Compound & Space group & Case & Method & Remark & Highest phonon wavenumber at q = 0 (without LO–TO splitting) [cm-1] & measured \\
\hline
Ag5 Bi1 S4 & Cmc2$_{1}$ & - & MACE-MPA-0 (machine-learned potential) & without LO-TO splitting & 292 & - \\
cubic ZrO2 & Fm-3m & at 12 GPa & LDA & without LO-TO splitting & 625 & ZrO2 (monoclinic, P21/c) at ambient pressure: highest zone-centre phonon = 753 cm⁻¹ (powder, Raman spectroscopy) \\
Al1 As1 In1 Sb1 & Pmm2 & [001] axis strained by +3.6%, remaining dimensions unchanged & MACE-MPA-0+D3(BJ) (machine-learned potential) & without LO-TO splitting & 301 & - \\
H4 K2 Mg1 & I4/mmm & biaxial ε$_{∥}$ = +3.6%, (001) plane & AM05 & without LO-TO splitting & 1049 & - \\
Al1 Ba2 Nb1 O6 & Fm$\bar{3}$m & - & GGA-PBEsol & without LO-TO splitting & 755 & - \\
Ag1 W3 & P2/m & - & GGA-PBE & without LO-TO splitting & 201 & - \\
As3 Ga3 V2 & R32 & - & PET-OMat-S (machine-learned potential) & without LO-TO splitting & 264 & - \\
Ga2AlAs2Sb & P3m1 & +1% uniaxial strain along [11-20] & r²SCAN & without LO-TO splitting & 335 & - \\